Simulation summary

compound; symmetry; system; measured; functional; remark; result
I6KScTl2; R3; -; -; LC-ωPBE; -; "computed widest gap near the Fermi level 8.171 eV; computed gap between filled and empty levels 8.171 eV"
AgCu3Ni; R3m; (11-20) facet, d_slab = 5.2 Å; -; PBEsol; -; work function 4.48 eV
GdPdAl; -; (10-10) film, about 12 Å thick, with Y for the outermost Gd; -; r2SCAN; -; "density of states within about 0.2 eV of the Fermi level 0.657 states/eV per atom; spin polarisation near the Fermi level 14.58 %; largest spin moment on one atom 7.150 μB"
I12NiSc7; R-3; neutral I-site vacancy (V(I)) (site 1 of 2), 40-atom host supercell, chemical potentials taken from the elemental phases; -; r2SCAN; -; formation energy 3.42 eV
Cu5Pt3; Cmmm; neutral Cu on the Pt site (Cu(Pt)) (next to 8 Cu and 4 Pt), 32-atom host supercell; -; HSE06; -; density of states within about 0.4 eV of the Fermi level 0.333 states/eV per atom
Cd2PbRb4Sn; Amm2; -; -; HSE06; doubtful: it includes the strain energy of another functional's geometry; formation energy -0.19 eV per atom
BCuSSe; Cc; Br-on-S substitution (Br(S)), on 1 of 10 sublattice sites; -; HSE06; -; "computed widest gap near the Fermi level 1.126 eV; computed gap between filled and empty levels 0.950 eV; net spin moment of the cell 1 μB; largest spin moment on one atom 0.240 μB"
B3N6NaPbSr3; R-3m; -; -; HSE06; -; volume 15.3 Å³ per atom
β-NaFeO2-type magnesium tin nitride; -; (100) facet, d_slab = 14.8 Å; -; MS2; -; electron affinity 4.33 eV
zirconium dioxide (ZrO2); C2/m; (010) facet, d_slab = 10.4 Å; ZrO2 (phase not stated): electron affinity = 2.5 eV; HSE06; -; electron affinity 1.80 eV
germania (GeO2); Ama2; Bi-on-Ge substitution (Bi(Ge)), on 1 of 12 sublattice sites; -; r2SCAN; -; "net spin moment of the cell 1 μB; largest spin moment on one atom 0.299 μB"
P2ScZr; P4/mmm; As-on-P substitution (As(P)) (next to 2 Sc and 4 Zr), on 1 of 16 sublattice sites; -; v2-sregTM; -; density of states within about 0.4 eV of the Fermi level 0.328 states/eV per atom
Al4Ca2PdPt3; P-4m2; neutral Pt-site vacancy (V(Pt)) (5-fold site), 30-atom host supercell, chemical potentials taken from the elemental phases; -; PBEsol; -; formation energy 3.11 eV
strontium hafnate (SrHfO3); Cmcm; -; -; HSE06; -; "lattice constant a 8.133 Å; lattice constant b 8.217 Å; lattice constant c 8.188 Å"
Cu3Ge2Sc3Si; P31m; Zn-on-Cu substitution (Zn(Cu)), on 1 of 9 sublattice sites; -; HSE06; -; density of states within about 0.4 eV of the Fermi level 0.172 states/eV per atom
Al3As3BiGa; R3m; -; -; r2SCAN+D3(BJ); -; volume 24.6 Å³ per atom
Al3CoCu; R3m; (11-20) facet, d_slab = 5.5 Å; -; r2SCAN; -; "density of states within about 0.2 eV of the Fermi level 0.408 states/eV per atom; spin polarisation near the Fermi level -14.39 %; largest spin moment on one atom 1.900 μB"
Al5AsP2Sb2; Imm2; (100) facet, d_slab = 6.1 Å; -; r2SCAN; -; surface energy 0.82 J/m²
Ga2IrPdSr; P4/nmm; (100) facet, d_slab = 4.3 Å; -; PBEsol; doubtful; density of states within about 0.2 eV of the Fermi level 0.487 states/eV per atom
RuCoNiAl; I-4m2; (100) surface, 5.4 Å film; -; PBEsol; -; work function 4.76 eV
Cr3Ge; Pm-3n; -; a = 4.614 Å (β-W type); r2SCAN; -; lattice constant a 4.547 Å
selenium (Se); -; thin (001)-oriented layer, slab thickness of about 11 Å; -; LDA; -; density of states within about 0.2 eV of the Fermi level 0.364 states/eV per atom
MnNi3; R-3m; (0001) facet, d_slab = 10.1 Å; -; r2SCAN; -; work function 4.58 eV
F5MnRb2; P4/mmm; -; ordered moment = 3.3 μB (for Mn, neutron powder diffraction); r2SCAN+rVV10; -; largest spin moment on one atom 3.402 μB
YScN2; C2; neutral Sc vacancy (site 3 of 3), 36-atom cell; -; r2SCAN; doubtful: the moment doesn't fit the electron count, so bands are partly filled on this k-mesh; "net spin moment of the cell 1.889 μB; largest spin moment on one atom 0.356 μB"
GaLaMgPd2; I-4m2; Si-on-Ga substitution (Si(Ga)), on 1 of 5 sublattice sites; -; SG4; -; substitution energy -0.09 eV
AuNi2Sb2Sn2; R-3m; (10-11) facet, d_slab = 7.3 Å; -; SG4; -; work function 4.18 eV
Y3GeTe2; Immm; neutral Y vacancy (site 2 of 2), 30-atom cell, from the pure elements; -; r2SCAN; -; formation energy 2.65 eV
CoPt; I41/amd; -; CoPt (P4/mmm): formation enthalpy = -26.8 kJ/mol (ordered); PBEsol; -; formation energy -0.04 eV per atom
CaO4Ti2; Cmcm; Ba-on-Ca substitution (Ba(Ca)), with 16.7% barium; -; HSE06; -; density of states within about 0.4 eV of the Fermi level 0.038 states/eV per atom
NiTi2Zn5; I4/mmm; neutral Ni on the Ti site (Ni(Ti)), 32-atom host supercell, chemical potentials taken from the elemental phases; -; PET-OMat-S (machine-learned potential); -; formation energy 0.46 eV
AlTe2Y6; P-62m; (10-10) facet, d_slab = 21.3 Å; -; r2SCAN; -; surface energy 0.68 J/m²